Computed values

DFT-HSE06 run on Cs5Cd2As3 (I4/mmm) finished: calculated VBM–CBM gap = 0.00 eV
PW91 run on Hg3PAs (P-6m2), in the unit cell of Cd3PAs finished: calculated VBM–CBM gap = 0.00 eV
PBEsol0 run on NaBr2F (P4/mmm) finished: calculated VBM–CBM gap = 2.22 eV
HSEsol run on LaLuO3 (P3m1) finished: calculated VBM–CBM gap = 5.64 eV; vs measured: LaLuO3 (perovskite, Pnma): optical gap = 5.6 eV
DFT-PBEsol run on Ti3Pb (P63/mmc), +3.6% biaxial strain parallel to (0001), zero out-of-plane strain finished: calculated VBM–CBM gap = 0.00 eV
DFT-PBE run on NaMn2InTe4 (I-42m) finished: calculated VBM–CBM gap = 1.09 eV
DFT-PBE run on RbPbI2Br (P4/mmm) finished: calculated VBM–CBM gap = 1.21 eV
HSE06@PBE run on K2TeOF4 (Cmcm) finished: calculated VBM–CBM gap = 6.53 eV
rev-vdW-DF2 run on Ti4CN (I-4m2), biaxially strained by -0.5% in the (001) plane finished: calculated VBM–CBM gap = 0.00 eV
DFT-PBE run on LaYAl2O6 (P-3m1), in the unit cell of LaScAl2O6 finished: calculated VBM–CBM gap = 3.74 eV
HSE06@PBE run on CdMgSSe (P3m1), biaxially strained by +0.75% in the (0001) plane finished: calculated VBM–CBM gap = 2.49 eV
DFT (LDA) run on WMo2 (P-3m1), uniaxial strain ∥ [0001]: -2.4% finished: calculated VBM–CBM gap = 0.00 eV
DFT-PBE run on TaNbO5 (Pm), uniaxial strain ∥ [001]: +1.5% finished: calculated VBM–CBM gap = 1.89 eV
DFT-PBEsol run on Ge5C3 (Pm) finished: calculated VBM–CBM gap = 0.00 eV
DFT-HSE06 run on InScO3 (P3m1), in the unit cell of LuScO3 finished: calculated VBM–CBM gap = 3.45 eV
revPBE+D3 run on LiAgGa2O4 (P3m1), +2.4% uniaxial strain along [0001], other dimensions held finished: calculated VBM–CBM gap = 0.00 eV
DFT-HSE06 run on TaNbC (P-3m1), biaxially strained by -0.75% in the (11-20) plane finished: calculated VBM–CBM gap = 0.00 eV
PBE0 run on In6P3As2Sb (P3m1) finished: calculated VBM–CBM gap = 0.63 eV
r2SCAN+rVV10 run on Ag2Ga2SSe3 (P3m1) finished: calculated VBM–CBM gap = 0.00 eV
DFT (LDA) run on D022 TiAl3, biaxially strained by +3% in the (001) plane finished: calculated VBM–CBM gap = 0.00 eV; vs measured: unstrained TiAl3 (phase not stated): band gap = 0 eV (metallic, no gap)
WC run on GaB3N2As2 (Pmm2) finished: calculated VBM–CBM gap = 0.23 eV
HSE06@PBE run on InGa3S4 (P3m1) finished: calculated VBM–CBM gap = 2.07 eV
DFT (LDA) run on TaNbP2 (Imm2), uniaxial strain ∥ [010]: +1.5% finished: calculated VBM–CBM gap = 0.00 eV
PBE+D3(BJ) run on ZrSnS4 (P-3m1), on the lattice of VSnS4 finished: calculated VBM–CBM gap = 0.32 eV
HSE06@PBE run on InGa5P6 (Cm), under +1.2% shear between [100] and [001] finished: calculated VBM–CBM gap = 1.80 eV
rev-vdW-DF2 run on ScInAlN3 (P-3m1) finished: calculated VBM–CBM gap = 0.98 eV
DFT-HSE06 run on rhombohedral Al4C3 (R-3m) finished: calculated VBM–CBM gap = 2.19 eV; vs measured: band gap = 2.0 eV (approximate value)
DFT-HSE06 run on Ti2SiGeO8 (Immm) finished: calculated VBM–CBM gap = 2.80 eV
DFT-PBE run on GaAl3As4 (P-4m2) finished: calculated VBM–CBM gap = 1.26 eV; vs measured: Ga0.25Al0.75As (alloy, F-43m): band gap = 2.0 eV (300 K, indirect, Schottky barrier photoresponse)
PBE+D3(BJ) run on W4S3Se5 (P3m1), P3m1 order with 15% unlike pairs finished: calculated VBM–CBM gap = 0.42 eV
HSE06@PBE run on MgZn2O3 (P-3m1), biaxially strained by +1.5% in the (0001) plane finished: calculated VBM–CBM gap = 3.65 eV; vs measured: MgZn2O3 (alloy, P63mc): band gap = 3.99 eV (film, optical transmission)
DFT-PBEsol run on HfTi3O8 (Cmmm), uniaxial strain ∥ [100]: +2%, transverse dimensions constant finished: calculated VBM–CBM gap = 1.81 eV